First-principles data

C6H6IP in P21/m by RS-DDH → calculated band gap 4.88 eV
trigonal Fe₉Al₂In in P3̄m1 by r2SCAN → net magnetic moment 1.84 μB/atom
orthorhombic ScSe₃ in Cmcm, +2.4% strain along the [010] axis, no transverse cell relaxation by LDA → density of states within about 0.2 eV of the Fermi level 0.192 states/eV per atom
rhombohedral Be₂Zn₅S₄Se₃ in R3m by HSE06 → lattice constant a 3.793 Å, lattice constant c 65.46 Å, density 4.338 g/cm³, mean distance to the nearest neighbour 2.287 Å
tetragonal UPdSb₂ in P4/nmm, +1% (001) biaxial strain by PBEsol → density of states within about 0.4 eV of the Fermi level 1.797 states/eV per atom, largest spin moment on one atom 1.821 μB, energy relative to the unstrained cell 2.000 meV/atom, mean in-plane stress, positive in tension 1.438 GPa
cubic C₄H₆AuF₆N₂P in Pa3̄, +2% uniaxial strain parallel to [110] by SevenNet-l3i5+D3(BJ) (machine-learned potential) → volume 12.0 Å³/atom; vs measured: unstrained C4H6AuF6N2P (Pa-3): volume 11.80 Å³/atom (90 K, diffraction)
monoclinic Zn₂HgSe₂Te in Cm by PET-OMat-S (machine-learned potential) → lowest optical phonon at the zone centre (negative if imaginary) 31.54 cm⁻¹
rhombohedral SnPb₄Se₅ in R3̄m, +2.4% strain along the [11̄00] axis, no transverse cell relaxation by GFN1-xTB (tight binding) → energy relative to the unstrained cell 7.140 meV/atom, uniaxial stress, positive in tension 3.684 GPa